PBEsol run on TiTa4Fe5 [P4/mmm], +2.4% biaxial strain in the (001) plane finished: maximum site-projected spin moment = 1.100 μ_B, average in-plane stress (tensile positive) = 7.627 GPa
MN15-L run on CuFeO2 [P63/mmc, No. 194], up-down-up-down spin configuration finished: maximum site-projected spin moment = 1.156 μ_B; vs experimental value: CuFeO2 (R-3m): ordered moment 4.4 μB (for Fe, by neutron diffraction)
BEEF-vdW run on Bi3Fe3O12SrTi [R3, No. 146] finished: maximum site-projected spin moment = 3.960 μ_B
HSE06 run on Cu6Fe2SnS8 [P-4m2], +1.5% biaxial strain in the (001) plane (remark: not the ground state; doubtful: the run may have ended in a false, metastable or unconverged electronic or spin state) finished: maximum site-projected spin moment = 3.519 μ_B
rVV10 run on Mn2GeCl6 [C2/m], on the lattice of Mn2GeBr6 finished: maximum site-projected spin moment = 4.521 μ_B
rev-vdW-DF2 run on H2NiO2 [C2/m, No. 12] finished: maximum site-projected spin moment = 1.557 μ_B; vs experimental value: H2NiO2 (beta, brucite type, P-3m1): ordered moment 2 μB (powder, for Ni, neutron diffraction)
LDA run on AuCsMnTe2 [Cmme, No. 67], 120-degree spiral spin configuration finished: maximum site-projected spin moment = 4.170 μ_B, energy relative to the ferromagnetically initialized state = -288.2 meV per Mn atom
r2SCAN run on Br6CsKU [F-43m, No. 216] finished: maximum site-projected spin moment = 1.994 μ_B
LDA run on CrN5Ti2Zr2 [Cm, No. 8], magnetic configuration: parallel finished: maximum site-projected spin moment = 1.734 μ_B
v2-sregTM run on RbCrVCl6 [P-31m] finished: maximum site-projected spin moment = 3.251 μ_B
HSE06 run on BaCr3O4 [Cmmm, No. 65], in the unit cell of BaMn3O4 finished: maximum site-projected spin moment = 3.566 μ_B
MS0 run on AlF2MoO [P4/mmm, No. 123], in the unit cell of MoInOF2 (remark: doubtful) finished: maximum site-projected spin moment = 0.957 μ_B
r2SCAN run on BiF9V2 [P321, No. 150] finished: maximum site-projected spin moment = 1.867 μ_B
PBEsol+SOC run on CsDyO2 [R-3m, No. 166] finished: maximum site-projected spin moment = 4.728 μ_B
TASK run on Fe2O7P2 [C2/m, No. 12] finished: maximum site-projected spin moment = 3.760 μ_B
LDA run on MnO6Sc2Ti [R3, No. 146] finished: maximum site-projected spin moment = 4.285 μ_B
PBEsol run on F2MnSn2Te2 [P-4m2, No. 115] finished: maximum site-projected spin moment = 3.950 μ_B
r2SCAN+rVV10 run on In2NiO6Sn [R3, No. 146] finished: maximum site-projected spin moment = 1.693 μ_B
PBEsol+SOC run on MnPtS4 [C2/m, No. 12] finished: maximum site-projected spin moment = 2.930 μ_B, largest magnitude of the atomic orbital moment μL = 0.008 μ_B
r2SCAN run on YMn3Al3GaO12 [R-3], spins up-up-down finished: maximum site-projected spin moment = 3.281 μ_B, energy relative to the ferromagnetically initialized state = -13.05 meV per Mn atom
PBEsol run on AlF6Mo [Fm-3m, No. 225] finished: maximum site-projected spin moment = 2.474 μ_B
PBEsol run on Co4N12P6S [I-43m, No. 217] (remark: not the ground state) finished: maximum site-projected spin moment = 2.278 μ_B
r2SCAN+rVV10 run on F12FeGe2Mn3 [C2, No. 5] finished: maximum site-projected spin moment = 4.337 μ_B
HSEsol run on MoTlOF2 [P4/mmm], P4/mmm order finished: maximum site-projected spin moment = 0.005 μ_B